Fe$_{5}$Co$_{4}$ (I4/mmm), compare: elements by RPBE => V$_{0}$ (RPBE) 11.84 A^3/atom, RPBE formation energy -0.061 eV atom⁻¹, largest atomic magnetic moment calculated with the RPBE functional 2.82 Bohr magnetons
UB$_{12}$ (Fm$\bar{3}$m), compare: elements by RPBE => V$_{0}$ (RPBE) 8.08 A^3/atom, RPBE formation energy -0.274 eV atom⁻¹, largest atomic magnetic moment calculated with the RPBE functional 0.00 Bohr magnetons; vs experimental value: volume 8.01 Å³/atom (diffraction), formation enthalpy -433.2 kJ/mol (298 K)
mullite-type Bi$_{2}$Fe$_{4}$O$_{9}$, compare: mixture by RPBE => V$_{0}$ (RPBE) 14.59 A^3/atom, RPBE formation energy -1.160 eV atom⁻¹, largest atomic magnetic moment calculated with the RPBE functional 3.63 Bohr magnetons; vs experimental value: volume 13.43 Å³/atom (diffraction)
Ti$_{2}$S (Pnnm), compare: elements by RPBE => V$_{0}$ (RPBE) 15.07 A^3/atom, RPBE formation energy -0.998 eV atom⁻¹; vs experimental value: volume 14.72 Å³/atom (diffraction)
Zr$_{2}$AlC MAX phase, compare: mixture by RPBE => V$_{0}$ (RPBE) 17.72 A^3/atom, RPBE formation energy -0.659 eV atom⁻¹
WMnPt$_{6}$ (P4/mmm), compare: mixture by RPBE => V$_{0}$ (RPBE) 15.71 A^3/atom, RPBE formation energy -0.294 eV atom⁻¹, largest atomic magnetic moment calculated with the RPBE functional 3.82 Bohr magnetons
Heusler ScAu$_{2}$Al, compare: mixture by RPBE => V$_{0}$ (RPBE) 18.41 A^3/atom, RPBE formation energy -0.689 eV atom⁻¹
AuSi (Cmcm), compare: mixture by RPBE => V$_{0}$ (RPBE) 23.71 A^3/atom, RPBE formation energy -0.087 eV atom⁻¹